With hybrid DFT (HSE06), we obtain for B2 SrO (pressure: 15 GPa) an atomic volume of 13.4 Å3/atom. Experiment gives SrO (Fm-3m) at ambient pressure a volume of 17.01 Å³/atom (diffraction).
Calculations on SnGe2SSe5 in Cm with HSE06+D3 yield an atomic volume of 23.9 Å3/atom.
Calculations on Ga<sub>6</sub>IrTeSe in P-62c with DFT (PBEsol) yield an atomic volume of 19.7 Å3/atom.
Calculations on Mg6TiO8 in Fm-3m with hybrid DFT (HSE06) yield an atomic volume of 9.9 Å3/atom.
With DFT (r2SCAN), we obtain for KNCO in R3m an atomic volume of 19.8 Å3/atom.
With DFT (PBEsol), we obtain for In2CN2O2 in P-3m1 an atomic volume of 12.5 Å3/atom.
Calculations on TiRh<sub>7</sub> in Fm-3m with DFT (PBEsol) yield an atomic volume of 13.6 Å3/atom.
With DFT (PBEsol), we obtain for InAl<sub>2</sub>GaSb<sub>3</sub>As in Pm (biaxially strained by +1% in the (001) plane) an atomic volume of 29.1 Å3/atom.
Calculations on Ag<sub>5</sub>Al<sub>4</sub> in P-1 (under uniaxial strain of -0.75% in the [001] direction) with EAM (force field) yield an atomic volume of 16.8 Å3/atom.
With PET-OMat-S (machine-learned potential), we obtain for Ni<sub>3</sub>AlGe<sub>2</sub> in P4/mmm (pressure: 2.5 GPa) an atomic volume of 12.4 Å3/atom.
Calculations on Ta<sub>2</sub>MoTe<sub>6</sub> in C2/m with rev-vdW-DF2 yield an atomic volume of 26.6 Å3/atom.
With r2SCAN0, we obtain for AgLiCdSiS<sub>4</sub> in I-4 an atomic volume of 21.2 Å3/atom.
Calculations on RbLiCdSe<sub>2</sub> in I-4m2 with DFT (PBEsol) yield an atomic volume of 26.2 Å3/atom.
With PET-OMAD-S (machine-learned potential), we obtain for Ti<sub>2</sub>MoGe<sub>2</sub>Si<sub>4</sub> in C222 (biaxially strained by -1.5% in the (100) plane) an atomic volume of 13.8 Å3/atom.
Calculations on InAlBSb3 in Cc with PET-OMat-S (machine-learned potential) yield an atomic volume of 27.6 Å3/atom.
Calculations on CrGa in Pm-3m with DFT (PBEsol) yield an atomic volume of 13.6 Å3/atom. In experiments on CrGa (R-3m), the volume is 13.78 Å³/atom (diffraction).